DFT results

compound & space group & system & theory & remark & result & measured \\
\hline
V$_2$FeCuO$_7$ & C2 & biaxial ε$_∥$ = +0.8%, (010) plane & DFT-PBEsol & - & maximum distance from Fe to its first-shell neighbors 2.044 angstrom; lattice strain perpendicular to the (010) planes -0.993 % & - \\
Pb$_4$MgSe$_3$Te$_2$ & Cm & - & GFN1-xTB (tight binding) & - & lowest optical-branch frequency at the BZ center (negative for an imaginary mode) -68.68 cm⁻¹ & - \\
Mo$_4$S$_7$Se & Pm & +2.25% [010] uniaxial strain & PET-OMAD-S+D3(BJ) (machine-learned potential) & - & volume per atom 17 Å3/atom & - \\
CdMgGe$_2$O$_6$ & R3 & - & DFT-PBE & - & electron effective mass m* 0.25 mₑ & - \\
TiHfN$_2$ & P4/mmm & biaxial ε$_∥$ = +2%, (001) plane & LAK & doubtful & strain energy 15.77 meV/atom & - \\
RbKNb2O6 & P4/mmm & -0.8% uniaxial strain along [001] & DFT-r2SCAN & - & strain energy 1.021 meV/atom; uniaxial stress (tension positive) -3.180 GPa & - \\
GeSiO$_4$ & Cmmm & biaxial ε$_∥$ = -1%, (001) plane & DFT (LDA) & - & volume per atom 8 Å3/atom & - \\
GaInN2 & R-3m & - & DFT-PBEsol & doubtful & ε$_s$ 49 & - \\
Sn$_2$CuAg$_5$ & Pmm2 & -0.5% [010] uniaxial strain & r2SCAN+D3(BJ) & - & calculated band gap 0.0 eV & - \\
Pt$_4$Si$_3$Ge & Pm & - & revTPSS & - & DOS within ~0.2 eV of E$_F$ 0.237 states/eV per atom & - \\
L21 Fe$_2$MnSi & - & - & WC & - & DOS within ~0.2 eV of E$_F$ 1.007 states/eV per atom; Fermi-surface average of v$_F$ 1.285 10⁵ m/s; near-E$_F$ spin polarization 97.97 %; maximum local spin moment 2.355 μ_B & - \\
TaHfSe$_4$ & - & 2D sheet & DFT-PBEsol & - & formation energy -1.0 eV per atom & - \\
rhabdophane-type YPO$_4$ & - & - & TPSS & - & hole effective mass (harmonic mean over directions) 3.094 mₑ & - \\
MoW$_2$VS$_8$ & P3m1 & at 1 gigapascals & PBE+D3(BJ) & - & volume per atom 17 Å3/atom & - \\
Zn$_2$Mg$_3$Se$_5$ & I4/mmm & at 20 gigapascals & vdW-DF-cx & - & hole effective mass (harmonic mean over directions) 0.388 mₑ & - \\
Ag$_4$AsF & R$\bar{3}$m & - & MS2 & - & DOS within ~0.2 eV of E$_F$ 0.176 states/eV per atom & - \\
Zr$_3$HfN$_4$ & Pm$\bar{3}$m & - & MACE-MPA-0 (machine-learned potential) & - & lowest optical-branch frequency at the BZ center (negative for an imaginary mode) 107.3 cm⁻¹ & - \\
CoMn$_7$ & Pmmm & - & PET-OMat-S (machine-learned potential) & - & bulk modulus B$_0$ 93 GPa & - \\
Li2BeSiO4 & Pc & - & HSE06@PBE & - & calculated band gap 7.9 eV & - \\
AgNaCl$_2$ & P$\bar{3}$m1 & - & rSCAN & doubtful & hole effective mass (harmonic mean over directions) 1.509 mₑ & - \\
GaBaGeH & P3m1 & biaxially strained by +4.5% in the (11$\bar{2}$0) plane, cell otherwise fixed & DFT-r2SCAN & without LO-TO splitting & ω$_{max}$(Γ) 1110 cm⁻¹ & - \\
MoSiC2 & P3m1 & -0.75% biaxial strain in the (0001) plane & DFT-PBEsol & - & calculated band gap 0.0 eV & - \\
beta-V$_2$Zn$_2$O$_7$ & - & at the lattice parameters of Zn$_2$As$_2$O$_7$ & DFT-PBEsol & doubtful & hole effective mass (harmonic mean over directions) 2.031 mₑ & - \\
2H-MnBaO$_3$ & P6$_3$/mmc & - & rev-vdW-DF2+U & not the ground state & maximum local spin moment 2.995 μ_B & ordered moment 1.31 μB (for Mn, 1.7 K, neutron powder diffraction) \\
Ga$_2$TeSe & P$\bar{6}$m2 & biaxial ε$_∥$ = -1%, (0001) plane & PET-OMat-S+D3(BJ) (machine-learned potential) & - & volume per atom 27 Å3/atom & - \\
SnGeSi4N8 & Pm & - & PBE0@PBE & - & calculated band gap 4.8 eV & - \\
CrGeTe$_3$ & - & 2D sheet, at the lattice parameters of CrSiTe$_3$ & DFT (LDA) & - & ionization potential (IP) 5.0 eV & - \\
Al$_2$GaInN$_4$ & P3m1 & +2% [0001] uniaxial strain & PET-MAD-S 1.6 (machine-learned potential) & - & strain energy 4.897 meV/atom; uniaxial stress (tension positive) 6.636 GPa & - \\
ScLaO$_3$ & P2$_1$/m & - & DFT-PBE & - & electron effective mass m* 0.73 mₑ & - \\
half-Heusler CuCdSb & - & at the lattice parameters of MgCuSb & PBE+D3 & - & DOS within ~0.2 eV of E$_F$ 0.288 states/eV per atom; Fermi-surface average of v$_F$ 8.750 10⁵ m/s & - \\
Au$_2$GeO$_2$ & C2/c & - & DFT-PBE & - & formation energy -0.4 eV per atom & - \\
TaAlBa$_2$O$_6$ & Fm$\bar{3}$m & initialized in the R$\bar{3}$ phase & DFT-PBEsol & - & calculated density 7.682 g/cm3; avg. NN distance r$_{NN}$ 2.138 angstrom; lattice parameter along the a axis 7.938 angstrom; shortest Al–X distance (X any atom) 1.966 angstrom & - \\